Simulation summary

formula; symmetry; case; measured; method; remark; result
PtCaH4; Immm, #71; (1 0 0) facet, film thickness 3.9 Å; -; LDA; -; ionization energy 6.25 eV
CuTa2S4; P3m1, #156; -; -; rev-vdW-DF2; -; density of states within about 0.4 eV of the Fermi level 0.409 states/eV per atom
SnPb4Se3TeS; Pm, #6; -; -; r2SCAN; doubtful: the gap is so narrow that the bands may be inverted; electron effective mass 0.23 electron masses
A15 V3As; Pm-3n; W substituting for V, 1 in 24; -; r2SCAN; doubtful; substitution energy 0.89 eV
MoNa2Cl5F; Cm, #8; -; -; LDA; -; magnetic moment 0.22 μB per atom
ScNaS2; R-3m, #166; As-on-S substitution (As_S), substitution level 1/14; -; AM05; doubtful: the moment doesn't fit the electron count, so bands are partly filled on this k-mesh; "net spin moment of the cell 0.556 μB; largest spin moment on one atom 0.144 μB"
RuCo4Ni3; Pmm2; -; -; r2SCAN; doubtful; volume 11.1 Å³ per atom
Y6Se2S3; P-1, #2; neutral Y monovacancy (V_Y) (next to 3 S and 3 Se), 33-atom host supercell; -; r2SCAN; -; "mean outward shift of the defect site's first shell of neighbours -0.001 Å; largest shift of a host atom 0.062 Å"
W2Mo3S4Se6; Cm; sheet, 2 layers; -; r²SCAN+D3(BJ); doubtful; ionization energy 5.32 eV
Ni5RhCo5; P1, #1; -; -; r2SCAN; -; "density of states within about 0.4 eV of the Fermi level 0.920 states/eV per atom; spin polarisation near the Fermi level -68.77 %; largest spin moment on one atom 2.032 μB; energy of mixing from Rh6Ni5 and Co6Ni5 in the P-1 structure -5.825 meV/atom"
Cs2TeI4; I4/mmm, #139; neutral Cs monovacancy (V_Cs), 28-atom host supercell; -; LDA; -; "net spin moment of the cell 0.999 μB; largest spin moment on one atom 0.167 μB"
AlInPSb; P2221, #17; Si-on-Sb substitution (Si_Sb), substitution level 1/8; -; HSE06; -; "theoretical widest gap near the Fermi level 0.845 eV; theoretical gap between filled and empty levels 0.000 eV"
tungsten tetrachloride (WCl4); C2/m, #12; neutral Cl monovacancy (V_Cl) (site 2 of 3), 40-atom host supercell; -; r2SCAN; -; "net spin moment of the cell 1 μB; largest spin moment on one atom 0.499 μB"
KNaLaNbO5; P4/nmm; -; volume = 15.55 Å³/atom (diffraction); SevenNet-l3i5+D3(BJ) (machine-learned potential); -; volume 15.5 Å³ per atom
LaMg4Sr3; P4/mmm, #123; -; -; r2SCAN; -; density of states within about 0.4 eV of the Fermi level 0.916 states/eV per atom
6R-TaSe2; R3m; Sb substituting for Se (site 2 of 4), 1 in 16; -; r²SCAN+D3(BJ); -; "lattice constant a 3.467 Å; lattice constant c 38.08 Å; mean distance from the doped site to its 3 nearest neighbours 2.795 Å; change in volume per atom 0.619 %"